Computed values

Pd₂MnSb (space group P4/mmm), FM
functional: DFT-PBE
K0: 116 GPa

rock salt NiO
functional: DFT (LDA)
remark: doubtful
K0: 265 GPa
expt.: bulk modulus = 191 GPa

Ir4CoAl3 (space group P3m1)
functional: PET-OMat-S (machine-learned potential)
K0: 219 GPa

antiperovskite TlTi₃N
functional: DFT-PBE
K0: 152 GPa

RbN₃ (space group P4/mmm)
functional: DFT-PBEsol
K0: 21 GPa
expt.: RbN3 (I4/mcm): bulk modulus = 18.4 GPa (295 K, in-situ high-pressure X-ray diffraction)

HfPtSi (space group F-43m)
functional: DFT-PBE
K0: 162 GPa

YK₂Te₂F (space group Cmmm)
functional: PET-MAD-S 1.6 (machine-learned potential)
K0: 36 GPa

SrZrO3 (space group Pnma)
functional: rigid-ion Morse (force field)
K0: 157 GPa
expt.: bulk modulus = 157 GPa (powder, quoted from McKnight et al. and Knight and Bull)